When RuCo intermetallic in P3m1 is calculated with DFT (PBEsol), the lattice constant a is 2.614 Å, the lattice constant c is 16.14 Å, the density is 11.13 g/cm³, the mean distance to the nearest neighbour is 2.497 Å, the shortest distance from Co to its first shell of neighbours is 2.424 Å and the longest distance from Co to its first shell of neighbours is 2.614 Å. We ran DFT (PBEsol) on the molybdenum tin sulfide MoSnS4 in C2/m and found that its calculated band gap is 0.00 eV. When brannerite-type CdV2O6 in C2/m (+3% biaxial strain in the (010) plane, other dimensions held) is calculated with DFT (PBEsol), the mean electron effective mass is 1.81 electron masses. We ran DFT (PBE) on HfNb5Ti4Si6 in Amm2 (on the lattice of HfZr5Ti4Si6) and found that its density of states within about 0.4 eV of the Fermi level is 0.908 states/eV per atom. When Ba3Ge2 in P43212 is calculated with PBE+D3, the mean electron effective mass is 0.70 electron masses. We ran DFT (PBEsol) on AlGaMgO4 in R3m and found that its formation energy is -2.48 eV per atom. When the scandium indium nitride Sc3InN4 in Cmmm (under uniaxial strain of +2% in the [001] direction, other dimensions fixed) is calculated with HSEsol, the calculated smallest direct gap is 1.754 eV. We ran PBE+U on the lead palladium vanadium oxide Pb3PdVO6 in R-3c and found that its largest spin moment on one atom is 1.550 μB. When a 2D form of copper(II) bromide is calculated with DFT (PBEsol), the mean distance to the nearest neighbour is 2.537 Å, the height between the outermost atoms is 2.873 Å, the lattice constant a is 3.622 Å and the mean distance from the Cu site to its 6 nearest neighbours is 2.537 Å. We ran DFT (PBEsol) on iron diantimonide in Pnnm (-2.25% isotropic strain within the (010) plane) and found that its lattice constant a is 5.646 Å, its lattice constant b is 6.487 Å, its lattice constant c is 3.048 Å, its density is 8.906 g/cm³, its mean distance to the nearest neighbour is 2.516 Å and its shortest distance from Sb to its first shell of neighbours is 2.516 Å. In the lab, FeSb2 (Pnnm) shows a = 5.833, b = 6.538, c = 3.197 Å (diffraction, on the paper's own axes). In the lab, unstrained FeSb2 (marcasite, Pnnm) shows a density of 8.27 g/cm³ (from X-ray cell). We ran DFT (PBE) on cubic double perovskite BYNO and found that its lowest optical phonon at the zone centre (negative if imaginary) is -75.32 cm⁻¹. We ran PET-OMat-S (machine-learned potential) on a 2D form of MnBiSbTe4 (in-plane strain: +1.2%, biaxial) and found that its energy relative to the unstrained cell is 2.029 meV/atom and its mean in-plane stress, positive in tension is 1.131 N/m.